Computed values

[PBE] CGeSi2 in #31, (100) surface plane, 6.5 Å thin film: ionization potential = 5.05 eV
[PBE] GeLaO8SiTa in #119, (100) surface plane, 10.4 Å thin film: ionization potential = 6.81 eV
[WC] CHgOSn in #160, (11-20) surface plane, 7.2 Å thin film: ionization potential = 5.04 eV
[HSE06@PBE] HSeY in #187, (11-20) surface plane, 9.5 Å thin film: ionization potential = 5.25 eV
[r²SCAN] SeSn3Te2 in #164, (10-10) surface plane, 15.1 Å thin film: ionization potential = 4.27 eV
[HSE06@PBE] H2O2Zn, neutral point defect v_H in a sheet, 35 atoms/cell (remark: doubtful): ionization potential = 5.37 eV
[LDA] anhydrite (CaO4S) in #63, (100) surface plane, 7.0 Å thin film: ionization potential = 7.78 eV
[PBE+D3(BJ)] tetragonal AgGaS2, (110) surface plane, 10.2 Å thin film: ionization potential = 5.95 eV
[LDA] alpha-HgI2 in #137, isolated sheet, 1-layer slab: ionization potential = 6.32 eV
[LDA] GaIn2Sb3 in #44, (010) surface plane, 13.5 Å thin film: ionization potential = 4.63 eV
[r²SCAN] Si3As3N in P63/m, (0001) surface, 9.6 Å film: ionization potential = 5.44 eV
[PBEsol] K2NaAlF6 in Fm-3m, (110) surface, 8.6 Å film: ionization potential = 7.52 eV
[HSE06@PBE] α-CdO4S in #31, (100) surface plane, 9.9 Å thin film: ionization potential = 9.00 eV
[r²SCAN] S3Sb2 in #12, isolated sheet, 1-layer slab: ionization potential = 6.28 eV
[HSE06@PBE] ordered CsAuBr1.5Cl1.5 in #42, (110) surface plane, 12.0 Å thin film (remark: doubtful: the k-mesh, or the interpolation on it, may be too coarse): ionization potential = 7.29 eV
[PBE+D3(BJ)] MoSSe in Cm, sheet, 2 layers (remark: doubtful): ionization potential = 4.97 eV
[PBE+D4] Al3AsN2, thin (100)-oriented layer, ~10 Å thick, indexed on the ordered crystal's axes: ionization potential = 5.19 eV
[HSE06@PBE] ZrSiO4 in I41/amd, (110) surface, 7.0 Å film: ionization potential = 9.06 eV
[BLYP] SnGeO2, sheet: ionization potential = 5.25 eV
[PBE] 2H-S2W in #194, isolated sheet, N = 2 layers: ionization potential = 5.33 eV [measured: S2W (R3m): ionisation energy = 5.74 eV (film, 1 layer)]
[r2SCAN+D3(BJ)] O4Sn3Zn in #107, isolated sheet, N = 3 layers (remark: doubtful): ionization potential = 5.39 eV
[PBE] Bi2OSe2 in P4/nmm, (100) surface, 6.1 Å film: ionization potential = 4.83 eV
[PBEsol] Li3PS4 in #121, (100) surface plane, 5.5 Å thin film: ionization potential = 5.70 eV
[HSE06] zincblende BP in #216, (110) surface plane, 16.0 Å thin film: ionization potential = 5.94 eV